compound	symmetry	case	experimental value	theory	remark	result
I-Cu2WS4	I-42m	-	optical gap 2.1 eV (roughly, at an unstated temperature, by diffuse reflectance, on a powder)	PBE+D3(BJ)	-	theoretical energy gap 1.40 eV
Sr4Bi3	I-43d, cubic	V_Sr^{×}, 28-atom cell	-	DFT-PBE	doubtful: the average over energy may be far from the value at the Fermi level itself, and can even change the other way	N(E) within ~0.4 eV of EF 0.702 states/eV per atom
(11-20) CaGeSi surface	R3m, rhombohedral	11.8 Å film	-	DFT-PBE	-	theoretical energy gap 0.00 eV
(10-10) MoIr surface	R-3m, rhombohedral	5.5 Å film	-	revPBE	doubtful: it includes the strain energy of another functional's geometry	surface energy 2.75 J/m2
ThCo2Sn2	P4/nmm	(100) surface, 8.8 Å film	-	DFT-PBEsol	-	vacuum work function 4.22 eV
(010) Hf2ZrCN2 surface	Imm2, orthorhombic	4.5 Å film	-	DFT-PBE	doubtful: it includes the strain energy of another functional's geometry	surface energy 1.66 J/m2
(10-11) Li2HfN2 surface	P-3m1, trigonal	10.0 Å film	-	PBE0@PBE	-	theoretical energy gap 3.00 eV
(11-20) Cd2HgZn2S5 surface	R3m, rhombohedral	6.1 Å film	-	MACE-MPA-0 (machine-learned potential)	-	surface energy 0.31 J/m2